Formula, Space group, System, Functional, Remark, Result, lab value
Cs2LiV3F12, R-3m, -, DFT (r2SCAN), -, magnetic moment 0.33 μB per atom, -
ScBAs2, Amm2, -, CHGNet 0.3.0 (machine-learned potential), -, volume 19.2 Å³ per atom, -
Mg2ZnO3, P-3m1, -1.6% biaxial strain in the (0001) plane, DFT (PBEsol), without LO-TO splitting, highest zone-center phonon 633 cm⁻¹, -
SiO2, P1, -, DFT-LDA, -, electron effective mass 2.91 electron masses, "SiO2 (amorphous): electron mass 0.5 m_e (film, tunnelling effective mass, thermally grown thin oxide, Fowler-Nordheim tunnelling)"
gallium aluminum oxide (GaAlO3), R3m, -, DFT (PBEsol), -, electron effective mass 0.32 electron masses, -
intermetallic MnCoNi2, Pmmm, -0.5% strain applied along the [100] axis, DFT (PBEsol), -, magnetic moment 0.00 μB per atom, -
ordered GaSe0.5S0.5, P-6m2, -, GLLB-SC, -, hole mass (harmonic mean over directions) 0.432 m_e, -
lead germanide (PbGe3), R3m, -, PET-OMAD-S (machine-learned potential), -, shear modulus (Hill average) 18.64 GPa; Young's modulus (Hill average) 49.45 GPa; elastic constant C11 74.44 GPa; elastic constant C12 34.20 GPa; elastic constant C13 31.42 GPa; elastic constant C33 85.50 GPa, -
orthorhombic LiMnO2, -, +1.5% biaxial strain parallel to (010), DFT (r2SCAN), -, volume 9.2 Å³ per atom, unstrained LiMnO2 (Pmmn): volume 9.26 Å³/atom (diffraction)
Ag, Fm-3m, -, DFT (r2SCAN), -, bulk modulus 103 GPa, "bulk modulus 102 GPa (fcc, 298 K, from elastic constants)"
wurtzite AlSb, P63mc, -, PBEsol+D4, -, formation energy -0.06 eV per atom, "AlSb (F-43m): formation enthalpy -50.2 kJ/mol, or -0.26 eV/atom"
SnZr2CGe2, I-4m2, -4.5% biaxial strain parallel to (001), DFT (r2SCAN), -, "density of states within about 0.2 eV of the Fermi level 0.443 states/eV per atom; energy relative to the unstrained cell 22.31 meV/atom; mean in-plane stress, positive in tension -3.141 GPa", -
GeSi2O6, C222, -1% biaxial strain parallel to (100), rigid-ion Morse (force field), -, volume 14.7 Å³ per atom, -
lithium gallium selenide (LiGaSe2), Ama2, -, DFT (PBE), -, electron effective mass 0.15 electron masses, -
Ga2InSbAs2, P3m1, -, DFT (r2SCAN), -, formation energy -0.27 eV per atom, -
calcium zinc nitride (Ca2ZnN2), I4/mmm, lattice fixed to that of Sr2ZnN2, DFT (r2SCAN), -, calculated smallest direct gap 1.289 eV, "unstrained Ca2ZnN2 (crystalline Ca2ZnN2, I4/mmm): smallest direct gap 1.9 eV (powder)"
yttrium tantalum oxide (YTaO4), P-4m2, -, hybrid DFT (HSE06), -, calculated band gap 3.93 eV, YTaO4 (phase not stated): optical gap 5.0 eV (luminescence excitation spectrum)
Hf2ZrS2Se4, -, "nanosheet, strained +2% along both in-plane axes", DFT (PBEsol), -, electron affinity 5.16 eV, -
ZB GaAs, -, -2% biaxial strain parallel to (110), Tersoff (force field), -, lowest optical phonon at the zone centre (negative if imaginary) 355.5 cm⁻¹, -
palladium niobium selenide (Pd3Nb2Se8), Pbam, -1% biaxial strain parallel to (001), DFT (r2SCAN), -, longest distance from Se to its first shell of neighbours 2.635 Å; strain normal to the (001) plane 0.221 %, -
zinc arsenide (Zn3As2), Pn-3m, -, PET-OMat-S (machine-learned potential), -, volume 21.2 Å³ per atom, volume 19.61 Å³/atom (diffraction)
CaSbBr, Fmmm, -, DFT (PBE), -, density of states within about 0.2 eV of the Fermi level 0.261 states/eV per atom, -
ordered Sn0.0625Ge0.0625Si0.875, P-42m, -0.8% biaxial strain parallel to (001), DFT (PBE), -, lattice constant a 5.510 Å; lattice constant c 11.17 Å; density 2.861 g/cm³; mean distance to the nearest neighbour 2.384 Å; shortest distance from Si to its first shell of neighbours 2.365 Å; longest distance from Si to its first shell of neighbours 2.542 Å, -
ordered Si0.5Ge0.5, Pmma, -, hybrid DFT (HSE06), -, calculated band gap 0.93 eV, "Si0.5Ge0.5 (alloy, amorphous): optical gap 1.45 eV (film, hydrogenated a-Si,Ge:H, about 50 at.% Ge, glow discharge, Tauc plot)"
ordered Ni2Ge0.75Si0.25, Imm2, at p = 6 GPa, RPBE, -, calculated band gap 0.00 eV, -
Au3SbS3, R3c, on the lattice of Ag3SbS3, DFT (PBEsol), -, calculated smallest direct gap 1.133 eV, -
Sc2Ge2Te5, P-3m1, -2% biaxial strain parallel to (0001), rVV10, -, "hole mass (harmonic mean over directions) 0.508 m_e; energy relative to the unstrained cell 6.190 meV/atom; mean in-plane stress, positive in tension -1.709 GPa", -
silver indium telluride (AgInTe2), R-3m, -, DFT (PBEsol), -, formation energy -0.17 eV per atom, "AgInTe2 (I-42d): formation enthalpy -115.1 kJ/mol (powder, 298 K, solid-state EMF at 420-489 K)"
ordered Mg0.25Zn0.75O, I-42m, -, HSE06@PBE, -, calculated band gap 2.99 eV, "Mg0.25Zn0.75O (alloy, wurtzite, P63mc): band gap 3.8 eV (film, 300 K, optical absorption)"
barium titanium tin oxide (Ba2TiSnO6), P4/mmm, -0.8% biaxial strain parallel to (100), PET-OMat-S (machine-learned potential), -, volume 13.8 Å³ per atom, -
PdAuAgBi, R-3m, at 5 GPa, DFT (r2SCAN), -, volume 18.5 Å³ per atom, -
copper scandium aluminum oxide (Cu2ScAlO4), C2/m, -, DFT-LDA, -, electron effective mass 0.72 electron masses, -